Computed values

With DFT (PBEsol), we obtain for sodium manganese oxide (Na<sub>6</sub>MnO<sub>4</sub>) (P6<sub>3</sub>mc) an atomic volume of 13.5 Å3/atom.

With MACE-MPA-0 (machine-learned potential), we obtain for Zr<sub>2</sub>CSi (Pmmn) an atomic volume of 16.0 Å3/atom.

With PET-OMAD-S (machine-learned potential), we obtain for In<sub>2</sub>Cu<sub>2</sub>SSe<sub>3</sub> (C2) an atomic volume of 23.2 Å3/atom.

Calculations on GeSiO<sub>4</sub> (Fmmm) (pressurized to 4 GPa) with PET-OMat-S+D3(BJ) (machine-learned potential) yield an atomic volume of 18.9 Å3/atom.

With DFT (PBE), we obtain for rock-salt barium monoxide an atomic volume of 21.8 Å3/atom.

Calculations on Zn<sub>3</sub>MgS<sub>3</sub>Se (R3m) (+1% axial strain in the [1-100] direction) with PET-OMAD-S (machine-learned potential) yield an atomic volume of 20.9 Å3/atom.

Calculations on Mo4Se5Te3 (P3m1) with PBE+D3(BJ) yield an atomic volume of 21.3 Å3/atom.

With vdW-DF2, we obtain for 2H-WTe2 (P63/mmc) (-1.5% biaxial strain in the (0001) plane) an atomic volume of 29.1 Å3/atom.

With PET-OMat-S (machine-learned potential), we obtain for Sc2CdSe4 (Fd-3m) an atomic volume of 26.2 Å3/atom.

With r2SCAN+D4, we obtain for trigonal Se (P3221) (remark: doubtful: it relaxed to a cell whose proportions differ from the given one's by over 8%) an atomic volume of 27.3 Å3/atom. Experiment gives it a volume of 26.10 Å³/atom (diffraction).

Calculations on Zn<sub>2</sub>Cd<sub>4</sub>Se<sub>3</sub>Te<sub>3</sub> (Cm) with DFT (PBE) yield an atomic volume of 30.7 Å3/atom.

Calculations on CdZnS2 (P3m1) (+1.5% biaxial strain in the (0001) plane) with PET-MAD-S 1.6 (machine-learned potential) yield an atomic volume of 22.8 Å3/atom.

With PBE+D3(BJ), we obtain for Sb<sub>2</sub>S<sub>3</sub> (antimony(III) sulfide) (Pnma) an atomic volume of 23.4 Å3/atom. In the lab, Sb2S3 (Pnma) shows a volume of 24.16 Å³/atom (diffraction).

With PBE+D3(BJ), we obtain for Mo<sub>3</sub>WS<sub>2</sub>Se<sub>6</sub> (Cm) (biaxially strained by -1.5% in the (100) plane) an atomic volume of 18.7 Å3/atom.

Calculations on tin silicide (SnSi<sub>7</sub>) (Cm) (+1.5% axial strain in the [100] direction) with r2SCAN meta-GGA yield an atomic volume of 21.9 Å3/atom.

Calculations on Ga<sub>4</sub>As<sub>3</sub>Sb (Cm) with GFN1-xTB (tight binding) yield an atomic volume of 25.3 Å3/atom.